Computed values

Al₂AuTi in No. 123 | r2SCAN meta-GGA | electronic density of states near the Fermi level (within about 0.2 eV) 0.434 states/eV per atom | Fermi velocity averaged over the Fermi surface 5.288 10⁵ m/s
SrBa₃Ge₂Te₈ in No. 6 | SG4 | average volume per atom 35.6 Å^3/atom
LaSrAsS in No. 160 | DFT (PBEsol) (remark: doubtful) | εs 23.1
Sr₂GeO₄ in No. 11 | vdW-DF3-opt1 | average volume per atom 15.4 Å^3/atom
Pt₃SSe₃Te₂ in No. 156 | r²SCAN+D3(BJ) (remark: without LO-TO splitting) | ω_max(Γ) 302 cm-1
half-Heusler BiNiSc | GW (G0W0 from PBEsol) | calculated band gap 0.47 eV
GaSbO₄ in No. 216 | MS-B86bl | average volume per atom 25.4 Å^3/atom
α-PbO2-type GeO₂ in No. 60 | MACE-MPA-0+D3(BJ) (machine-learned potential) | average volume per atom 9.4 Å^3/atom; vs experiment: GeO2 (P42/mnm): volume 9.20 Å³/atom (diffraction)